Calculated properties

r2SCAN run on copper(II) sulfide (F-43m) finished: unscreened Drude plasma energy = 5.88 eV, lowest plasmon frequency = 2.50 eV, above-plasmon transparency window width = 0.09 eV, negative of the ratio of the real to the imaginary part of the permittivity at 633 nm = 5.3, solar absorptivity of the opaque material = 24 %, luminous transmittance of a 10 nm thick film = 88 % [experiment: CuS (P63/mmc): plasma energy 4.02 eV (nanostructure, Drude fit)]
r2SCAN run on Al13Fe3 (R3c) finished: unscreened Drude plasma energy = 1.96 eV, lowest of the three principal unscreened plasma energies = 1.68 eV, lowest plasmon frequency = 17.96 eV, solar absorptivity of the opaque material = 44 %, luminous transmittance of a 10 nm thick film = 17 %, spectral width of the indefinite-permittivity range = 0.00 eV
r2SCAN run on Ir5La2P2 (P4/mmm) finished: unscreened Drude plasma energy = 3.30 eV, lowest of the three principal unscreened plasma energies = 1.97 eV, lowest plasmon frequency = 16.14 eV, negative of the ratio of the real to the imaginary part of the permittivity at 633 nm = 0.05, solar absorptivity of the opaque material = 42 %, luminous transmittance of a 10 nm thick film = 22 %
r2SCAN run on Cu4YLa (Immm) finished: unscreened Drude plasma energy = 4.48 eV, lowest of the three principal unscreened plasma energies = 3.32 eV, lowest plasmon frequency = 11.96 eV, negative of the ratio of the real to the imaginary part of the permittivity at 633 nm = 1.6, solar absorptivity of the opaque material = 30 %, luminous transmittance of a 10 nm thick film = 50 %
r2SCAN run on Th2Pd2In (P4/mbm) finished: unscreened Drude plasma energy = 3.57 eV, lowest of the three principal unscreened plasma energies = 3.20 eV, lowest plasmon frequency = 12.97 eV, negative of the ratio of the real to the imaginary part of the permittivity at 633 nm = 0.09, solar absorptivity of the opaque material = 41 %, luminous transmittance of a 10 nm thick film = 26 %
r2SCAN run on RhY4Sb (P21/m) finished: unscreened Drude plasma energy = 1.83 eV, lowest of the three principal unscreened plasma energies = 1.46 eV, lowest plasmon frequency = 13.26 eV, solar absorptivity of the opaque material = 50 %, luminous transmittance of a 10 nm thick film = 35 %, spectral width of the indefinite-permittivity range = 0.00 eV
r2SCAN run on IrYAsO (P4/nmm) finished: unscreened Drude plasma energy = 3.57 eV, lowest of the three principal unscreened plasma energies = 0.76 eV, lowest plasmon frequency = 16.15 eV, interband absorption onset energy = 0.65 eV, solar absorptivity of the opaque material = 63 %, luminous transmittance of a 10 nm thick film = 44 %
r2SCAN run on Au2AgMg2 (P4/mbm) finished: unscreened Drude plasma energy = 6.97 eV, lowest of the three principal unscreened plasma energies = 6.81 eV, lowest plasmon frequency = 7.71 eV, negative of the ratio of the real to the imaginary part of the permittivity at 633 nm = 2.1, solar absorptivity of the opaque material = 16 %, luminous transmittance of a 10 nm thick film = 31 %